Within GGA-PBEsol, Cs2MgSnS4 (I-42m) is found to have a single-crystal elastic constant C44 of 9.52 GPa, a ν_VRH of 0.277, an aggregate compressional wave velocity VP of 3.247 km s⁻¹, a vt (polycrystal) of 1.805 km s⁻¹ and a θD^el of 195.0 K. Within r²SCAN, ZrGeO4 (I41/amd) is found to have a single-crystal elastic constant C44 of 91.63 GPa, a ν_VRH of 0.314, an aggregate compressional wave velocity VP of 7.895 km s⁻¹, a vt (polycrystal) of 4.115 km s⁻¹ and a θD^el of 602.0 K. Within HSE, cesium aluminum hydride (Cs2AlH5) (P4/mmm) is found to have a single-crystal elastic constant C44 of 17.96 GPa, a ν_VRH of 0.193, an aggregate compressional wave velocity VP of 3.477 km s⁻¹, a vt (polycrystal) of 2.144 km s⁻¹ and a θD^el of 260.4 K. Mn4AlC2As (P-6m2) was studied in MACE-MPA-0 (machine-learned potential), where its single-crystal elastic constant C44 equals 47.87 GPa, its ν_VRH equals 0.216, its aggregate compressional wave velocity VP equals 5.062 km s⁻¹, its vt (polycrystal) equals 3.046 km s⁻¹ and its θD^el equals 453.0 K. Mn2Fe3Pt2Ni3 (P4mm) was studied in MACE-MPA-0 (machine-learned potential) (remark: not the ground state), where its single-crystal elastic constant C44 equals 112.8 GPa, its ν_VRH equals 0.321, its aggregate compressional wave velocity VP equals 4.914 km s⁻¹, its vt (polycrystal) equals 2.523 km s⁻¹ and its θD^el equals 357.9 K. MgPb4S2Se3 (R3m) was studied in GGA-PBEsol, where its single-crystal elastic constant C44 equals 43.97 GPa, its ν_VRH equals 0.285, its aggregate compressional wave velocity VP equals 3.606 km s⁻¹, its vt (polycrystal) equals 1.977 km s⁻¹ and its θD^el equals 222.5 K. AlBPSb (P3m1) was studied in HSE, where its single-crystal elastic constant C44 equals 48.08 GPa, its ν_VRH equals 0.221, its aggregate compressional wave velocity VP equals 6.671 km s⁻¹, its vt (polycrystal) equals 3.992 km s⁻¹ and its θD^el equals 490.0 K. Within GGA-PBEsol, the Li-Zr-Rh-Sn compound LiZrRhSn (F-43m) is found to have a single-crystal elastic constant C44 of 95.06 GPa, a ν_VRH of 0.275, an aggregate compressional wave velocity VP of 5.371 km s⁻¹, a vt (polycrystal) of 2.991 km s⁻¹ and a θD^el of 390.6 K. ordered Ta2W2.5Mo0.5 (P4/mmm) was studied in EAM (force field), where its single-crystal elastic constant C44 equals 122.8 GPa, its ν_VRH equals 0.309, its aggregate compressional wave velocity VP equals 4.777 km s⁻¹, its vt (polycrystal) equals 2.514 km s⁻¹ and its θD^el equals 328.2 K. Within MACE-MPA-0 (machine-learned potential), HfNbCSn (P6_3mc) is found to have a single-crystal elastic constant C44 of 99.42 GPa, a ν_VRH of 0.276, an aggregate compressional wave velocity VP of 5.511 km s⁻¹, a vt (polycrystal) of 3.064 km s⁻¹ and a θD^el of 396.6 K. Within GFN1-xTB (tight binding), In6GaN7 (I-4m2) is found to have a single-crystal elastic constant C44 of 38.66 GPa, a ν_VRH of 0.320 and a Vickers hardness (empirical model) of 4.923 GPa. strontium arsenide (Sr3As2) (P-3m1) was studied in PET-OMat-S (machine-learned potential) (remark: doubtful: it relaxed to a cell whose proportions differ from the given one's by over 8%), where its single-crystal elastic constant C44 equals 26.18 GPa, its ν_VRH equals 0.295, its aggregate compressional wave velocity VP equals 3.343 km s⁻¹, its vt (polycrystal) equals 1.804 km s⁻¹ and its θD^el equals 184.5 K. Within SevenNet-l3i5+D3(BJ) (machine-learned potential), tetragonal AgGaS2 is found to have a single-crystal elastic constant C44 of 13.57 GPa, a ν_VRH of 0.402, an aggregate compressional wave velocity VP of 4.282 km s⁻¹, a vt (polycrystal) of 1.732 km s⁻¹ and a θD^el of 210.6 K. As measured, it has a C44 of 24.9 GPa (average of published measurements), a Poisson's ratio of 0.37 and a Debye temperature of 255 K (single crystal). TiSiC2 (R3m) was studied in PET-MAD-S 1.6+D3(BJ) (machine-learned potential), where its single-crystal elastic constant C44 equals 69.62 GPa and its ν_VRH equals 0.266. ScPdAg (I4mm) was studied in PET-OMat-S (machine-learned potential), where its single-crystal elastic constant C44 equals 44.18 GPa and its ν_VRH equals 0.355. the Ni-Au-In compound Ni3Au2In2 (R-3m) was studied in MACE-MPA-0 (machine-learned potential), where its single-crystal elastic constant C44 equals 18.84 GPa and its ν_VRH equals 0.395. Within r²SCAN, scheelite-type YVO4 (I4_1/a) is found to have a single-crystal elastic constant C44 of 61.10 GPa, a ν_VRH of 0.319, an aggregate compressional wave velocity VP of 7.106 km s⁻¹, a vt (polycrystal) of 3.664 km s⁻¹ and a θD^el of 536.1 K. As measured, YVO4 (I41/amd) has a Poisson's ratio of 0.33 (single crystal, Nd-doped). IrPb4 (P4/nbm) was studied in PET-MAD-S 1.6 (machine-learned potential), where its single-crystal elastic constant C44 equals 17.12 GPa, its largest normal-mode wavenumber at the simulation cell's Brillouin-zone center equals 106.3 cm⁻¹, its ν_VRH equals 0.310, its aggregate compressional wave velocity VP equals 2.393 km s⁻¹, its vt (polycrystal) equals 1.256 km s⁻¹ and its θD^el equals 139.5 K. the Pt-Ag compound Pt2Ag7 (P-62m) was studied in PET-OMAD-S (machine-learned potential), where its single-crystal elastic constant C44 equals 16.83 GPa, its largest normal-mode wavenumber at the simulation cell's Brillouin-zone center equals 179.7 cm⁻¹, its ν_VRH equals 0.391, its aggregate compressional wave velocity VP equals 3.749 km s⁻¹, its vt (polycrystal) equals 1.588 km s⁻¹ and its θD^el equals 210.7 K. KTlTe2 (I4/mcm) was studied in r²SCAN, where its single-crystal elastic constant C44 equals 7.88 GPa, its ν_VRH equals 0.259, its aggregate compressional wave velocity VP equals 2.343 km s⁻¹, its vt (polycrystal) equals 1.335 km s⁻¹ and its θD^el equals 134.2 K. the Fe-Co-Pt compound FeCoPt6 (Fm-3m) was studied in GGA-PBEsol, where its single-crystal elastic constant C44 equals 124.5 GPa, its largest single-site spin moment (m_max) equals 3.199 μ_B, its ν_VRH equals 0.330, its aggregate compressional wave velocity VP equals 4.567 km s⁻¹, its vt (polycrystal) equals 2.302 km s⁻¹ and its θD^el equals 317.4 K. the Zr-Nb-Pd compound Zr2NbPd (P4/mmm) was studied in PET-OMAD-S (machine-learned potential), where its single-crystal elastic constant C44 equals 47.72 GPa, its ν_VRH equals 0.365, its aggregate compressional wave velocity VP equals 4.575 km s⁻¹, its vt (polycrystal) equals 2.109 km s⁻¹ and its θD^el equals 266.2 K. the Mg-Pd-Zn compound Mg2Pd8Zn (P4/mmm) was studied in PET-OMat-S (machine-learned potential), where its single-crystal elastic constant C44 equals 52.27 GPa and its ν_VRH equals 0.401. Within PET-OMat-S (machine-learned potential), hafnium copper arsenide (Hf6CuAs2) (P-62m) is found to have a single-crystal elastic constant C44 of 83.79 GPa, a ν_VRH of 0.279, an aggregate compressional wave velocity VP of 4.237 km s⁻¹, a vt (polycrystal) of 2.347 km s⁻¹ and a θD^el of 291.1 K.